Simulation summary

KClF6 in R-3m was studied in WC (remark: doubtful), where its hole mass (harmonic mean over directions) equals 5.142 m_e.
Within LDA, CdSn3O4 in I4mm (under 6 GPa) is found to have a calculated band gap of 0.32 eV.
Within r²SCAN, HfIrSi5 in P4/mmm (at the lattice parameters of HfIrGa5) is found to have a density of states within about 0.2 eV of the Fermi level of 0.614 states/eV per atom.
Within PBEsol+DMFT, FeCo2Ga in Fm-3m (-1.6% biaxial strain parallel to (001)) is found to have a largest lasting moment of a d shell in the paramagnet of 2.558 μB and a largest instantaneous moment of a d shell of 2.769 μB.
Within HSE, Hf3ZrO8 in Pmmm is found to have a calculated band gap of 5.10 eV.
Within r²SCAN, Ag7Sn2 in P-3m1 is found to have a density of 9.747 g/cm³, a mean distance to the nearest neighbour of 2.866 Å, a lattice constant a of 4.747 Å, a lattice constant c of 8.666 Å and a mean distance from the Sn site to its 8 nearest neighbours of 2.907 Å.
AgCu2MnSe4 in Ama2 was studied in GGA-PBEsol, where its volume equals 21.1 Å³/atom.
Within HSE, Ba2Ag4InSn3 in P-4m2 is found to have a calculated band gap of 0.00 eV.
oxygen difluoride in Pnma (under 2 GPa) was studied in mTASK, where its calculated band gap equals 4.27 eV.
Within LDA, LaSn in Cmcm is found to have a density of states within about 0.2 eV of the Fermi level of 0.785 states/eV per atom and a mean Fermi velocity of 3.494 10⁵ m/s.
Within B3PW91, In2GaAlP4 in P3m1 is found to have a calculated smallest direct gap of 1.958 eV.
Within HSE, Ba4SnBr10 in I4/m is found to have a volume of 37.1 Å³/atom.
Within r2SCAN+rVV10, AsSb2Se4 in R-3m is found to have an energy of formation of -0.11 eV/atom.
Within HSE06+D3, C6F4I2 in P21/c (-1% biaxial strain parallel to (001)) is found to have a longest distance from F to its first shell of neighbours of 1.337 Å.
RuAg2Cu3 in P3m1 was studied in r2SCAN-L, where its density of states within about 0.2 eV of the Fermi level equals 0.540 states/eV per atom and its spin polarisation near the Fermi level equals 5.61 %.
Within r2SCAN+D3(BJ), C4H6I2N2Zn in Cmcm (under 2 GPa) is found to have a volume of 14.6 Å³/atom. Experimentally, C4H6I2N2Zn (Cmcm) at ambient pressure has a volume of 17.37 Å³/atom (220 K, diffraction).
Within HSE, YAgAl in C2/m is found to have a density of states within about 0.2 eV of the Fermi level of 0.432 states/eV per atom.
Within HSE, CrMg6 in Fm-3m (remark: not the ground state) is found to have a calculated band gap of 0.00 eV.
UCuSb in P63/mmc was studied in MACE-MPA-0 (machine-learned potential), where its lowest optical phonon at the zone centre (negative if imaginary) equals 43.48 cm⁻¹.
Ta3VMn4Co8 in Pm-3m (+0.5% biaxial strain in the (111) plane) was studied in GGA-PBEsol, where its volume equals 12.4 Å³/atom.
Within r²SCAN, In2AlGaSe6 in P1 is found to have a volume of 27.5 Å³/atom.
Mo4SeTe7 in Pm was studied in HSE06@PBE, where its calculated band gap equals 1.11 eV.
Within GGA-PBEsol, BaCaSn2O6 in Amm2 is found to have a volume of 13.6 Å³/atom.
Ru5Ni2Ge4 in P3m1 was studied in GGA-PBEsol, where its volume equals 13.7 Å³/atom.
Li2Ba2BiSb in Imma (+1% biaxial strain parallel to (001)) was studied in MACE-MPA-0 (machine-learned potential), where its energy relative to the unstrained cell equals 1.202 meV/atom and its mean in-plane stress, positive in tension equals 0.593 GPa.
Ba2WTiO6 in Fm-3m was studied in HISS, where its volume equals 12.7 Å³/atom.
Bi2Ge2O7 in Fd-3m (+1.2% uniaxial strain along [001]) was studied in GGA-PBEsol, where its energy relative to the unstrained cell equals 1.109 meV/atom and its uniaxial stress, positive in tension equals 2.695 GPa.
Within GGA-PBEsol, In2ZnSiO4 in C2/m (+3% biaxial strain parallel to (001)) is found to have a reflectance at 589 nm of 45.18 %, a refractive index at 589 nm of 2.857, an extinction coefficient at 589 nm of 2.443, a refractive index at 193 nm of 1.547 and an extinction coefficient at 193 nm of 0.927.
Within HSE, PbTiGe2O7 in C2 (at the lattice parameters of CaTiGe2O7) is found to have a mean distance to the nearest neighbour of 1.798 Å and a mean distance from the Pb site to its 4 nearest neighbours of 2.365 Å.
Within GGA-PBEsol, ZrScFe7 in Cm is found to have a mean distance from the Sc site to its 16 nearest neighbours of 2.870 Å.
Within PBE0, cobalt(II) niobate in C2/m is found to have a largest spin moment on one atom of 2.699 μB.
Within DD-r2SCANH, cadmium(II) fluoride in Pnma is found to have a calculated smallest direct gap of 7.046 eV. As measured, CdF2 (Fm-3m) has a smallest direct gap of 8.4 eV.